- SiO<sub>2</sub> (P2<sub>1</sub>/c), -2.4% biaxial strain in the (001) plane, other dimensions held: PBEsol theoretical E<sub>g</sub> 5.7 eV [measured: unstrained SiO2 (α-quartz, P3121): band gap 8.9 eV]
- hexagonal ErSi<sub>2</sub>: HSE06 (remark: not the ground state) theoretical E<sub>g</sub> 0.0 eV
- PtN<sub>2</sub> (Pa-3): PBEsol theoretical E<sub>g</sub> 1.6 eV
- ScGaAl<sub>2</sub>N<sub>4</sub> (Pm), at 8 GPa: HSE06 theoretical E<sub>g</sub> 4.6 eV
- Cd<sub>4</sub>HgSeTe<sub>4</sub> (I-4): WC theoretical E<sub>g</sub> 0.3 eV
- Cs3Au3P2 (R-3m): r2SCAN theoretical E<sub>g</sub> 1.4 eV
- CaHfNa2Te4 (P2/m, no. 10), (001)-plane biaxial strain: -1.6%: HSE06 theoretical E<sub>g</sub> 0.7 eV
- Ca<sub>2</sub>GeSe<sub>4</sub> (Ama2), on the lattice of Sr2GeSe4: r2SCAN theoretical E<sub>g</sub> 2.1 eV
- GeSiCSn (R3m): HSE06 theoretical E<sub>g</sub> 0.0 eV
- NaK<sub>2</sub>TlBr<sub>4</sub> (Cmmm): r2SCAN theoretical E<sub>g</sub> 4.0 eV
- tetragonal rutile SnO<sub>2</sub>: HSE12s theoretical E<sub>g</sub> 3.6 eV [measured: band gap 3.6 eV (300 K, optical)]
- famatinite Cu<sub>3</sub>SbS<sub>4</sub>: HSE06 (remark: doubtful) theoretical E<sub>g</sub> 0.4 eV [measured: band gap 0.74 eV (famatinite, 298 K)]
- Na<sub>2</sub>ZrSe<sub>3</sub> (C2/m): DD-r2SCANH theoretical E<sub>g</sub> 2.5 eV
- Ti<sub>2</sub>SnN (R-3m): HSE06 theoretical E<sub>g</sub> 0.0 eV
- Ti2WNbSi4 (Pmm2, #25): HISS theoretical E<sub>g</sub> 0.0 eV
- Ba3Ti2O7 (Fmm2), -0.75% uniaxial strain along [010]: vdW-DF2 theoretical E<sub>g</sub> 2.4 eV